DFT results

With SevenNet-0+D3(BJ) (machine-learned potential), we obtain for YAlO₃ in R3̄c (remark: without LO-TO splitting) an ω_max(Γ) of 758 1/cm. Calculations on B19 TiPd in Pmma with r²SCAN (remark: without LO-TO splitting) yield an ω_max(Γ) of 247 1/cm. Calculations on CaReSbBi in I4/mmm with GGA-PBE (remark: without LO-TO splitting) yield an ω_max(Γ) of 173 1/cm. Calculations on Zr₂NbGe₆ in C222 with PET-OMat-S (machine-learned potential) (remark: without LO-TO splitting) yield an ω_max(Γ) of 245 1/cm. Calculations on Th2InH4 in I4/mcm with GGA-PBEsol (remark: without LO-TO splitting) yield an ω_max(Γ) of 1281 1/cm. Calculations on hexagonal Na₃Sb (+3% uniaxial strain along [1-100]) with PET-OMat-S (machine-learned potential) (remark: without LO-TO splitting) yield an ω_max(Γ) of 190 1/cm. With GFN1-xTB (tight binding), we obtain for fluorite-type CoSi2 in Fm-3m (+2% biaxial strain in the (001) plane, other dimensions held) (remark: without LO-TO splitting) an ω_max(Γ) of 304 1/cm. Calculations on 1H-CaAlSi with PBE+rVV10L (remark: without LO-TO splitting) yield an ω_max(Γ) of 447 1/cm. With GGA-PBEsol, we obtain for CdIn2Se4 in P-42m (-1.2% uniaxial strain along [100]) (remark: without LO-TO splitting) an ω_max(Γ) of 211 1/cm. Calculations on rock salt AgI with GGA-PBEsol (remark: without LO-TO splitting) yield an ω_max(Γ) of 68 1/cm. As measured, AgI (P63mc) has a highest zone-centre phonon of 112 cm⁻¹ (nanostructure, Raman scattering). Calculations on InBSBr₄ in F4̄3m with PET-MAD-S 1.6 (machine-learned potential) (remark: without LO-TO splitting) yield an ω_max(Γ) of 600 1/cm. With GGA-PBEsol, we obtain for ordered Ge₀.₅Sn₀.₅O₂ in P6₃mc (remark: without LO-TO splitting) an ω_max(Γ) of 1019 1/cm. Calculations on Ti3Mo2Cu5 in P3m1 with PET-OMat-S (machine-learned potential) (remark: without LO-TO splitting) yield an ω_max(Γ) of 266 1/cm. Calculations on Si₂GeO₆ in C2 (-0.8% biaxial strain in the (010) plane) with GGA-PBE (remark: without LO-TO splitting) yield an ω_max(Γ) of 1082 1/cm. With SevenNet-l3i5 (machine-learned potential), we obtain for ordered Pt₂Si₀.₂₅Ge₀.₇₅ in P6̄m2 (remark: doubtful: it relaxed to a cell whose proportions differ from the given one's by over 8%; without LO-TO splitting) an ω_max(Γ) of 297 1/cm. With PBE+D3(BJ), we obtain for zinc-blende GaAs in F-43m (+0.8% uniaxial strain along [110]) (remark: without LO-TO splitting) an ω_max(Γ) of 268 1/cm. In the lab, unstrained GaAs (F-43m) shows a highest zone-centre phonon of 268.2 cm⁻¹ (far-infrared ellipsometry). With GGA-PBEsol, we obtain for ordered Ge₀.₅Si₀.₅O₂ in C222₁ (-1% uniaxial strain along [001]) (remark: without LO-TO splitting) an ω_max(Γ) of 1091 1/cm. With GGA-PBEsol, we obtain for hexagonal GeO₂ (remark: without LO-TO splitting) an ω_max(Γ) of 903 1/cm. In experiments on GeO2 (P3221), the highest zone-centre phonon is 960 cm⁻¹ (Raman). With SevenNet-0+D3(BJ) (machine-learned potential), we obtain for Cu₂InGaO₄ in P3̄m1 (remark: without LO-TO splitting) an ω_max(Γ) of 739 1/cm. With PET-OMAD-S (machine-learned potential), we obtain for AlWCO in P3m1 (remark: without LO-TO splitting) an ω_max(Γ) of 821 1/cm. With LDA, we obtain for Mg₂ZnO₃ in P3̄m1 (-1% uniaxial strain along [0001]) (remark: without LO-TO splitting) an ω_max(Γ) of 638 1/cm. With r²SCAN, we obtain for ordered In₀.₂Sc₀.₈N in I4/m (remark: without LO-TO splitting) an ω_max(Γ) of 561 1/cm. Calculations on AlCl3 in C2/m (-2% biaxial strain in the (001) plane) with PBE+D3(BJ) (remark: without LO-TO splitting) yield an ω_max(Γ) of 457 1/cm. Calculations on beta-CoAl (+1% biaxial strain in the (110) plane, other dimensions held) with r²SCAN (remark: without LO-TO splitting) yield an ω_max(Γ) of 343 1/cm. With PET-OMAD-S+D3(BJ) (machine-learned potential), we obtain for CdHg₂Zn₂Te₅ in Imm2 (+2.25% uniaxial strain along [100], other dimensions held) (remark: without LO-TO splitting) an ω_max(Γ) of 185 1/cm. Calculations on Ti3Co3Ge2Si in P-6 with MACE-MPA-0 (machine-learned potential) (remark: without LO-TO splitting) yield an ω_max(Γ) of 409 1/cm. Calculations on InAlO₃ in R32 (+0.75% uniaxial strain along [0001]) with GGA-PBEsol (remark: without LO-TO splitting) yield an ω_max(Γ) of 666 1/cm. With GGA-PBE, we obtain for ordered Mg₀.₇₅Zn₀.₂₅O in Pm3̄m (-0.5% uniaxial strain along [110]) (remark: without LO-TO splitting) an ω_max(Γ) of 510 1/cm. Calculations on TiWO5 in I4mm with PET-MAD-S 1.6+D3(BJ) (machine-learned potential) (remark: without LO-TO splitting) yield an ω_max(Γ) of 1031 1/cm. With GGA-PBEsol, we obtain for GaAlB2N4 in Cm (+3% uniaxial strain along [001], other dimensions held) (remark: without LO-TO splitting) an ω_max(Γ) of 966 1/cm. Calculations on LiCd in Fd3̄m (on the lattice of LiAl) with WC (remark: without LO-TO splitting) yield an ω_max(Γ) of 410 1/cm. With PET-OMat-S (machine-learned potential), we obtain for H2PbNi2As2O10 in C2/m (remark: not the ground state; without LO-TO splitting) an ω_max(Γ) of 3422 1/cm.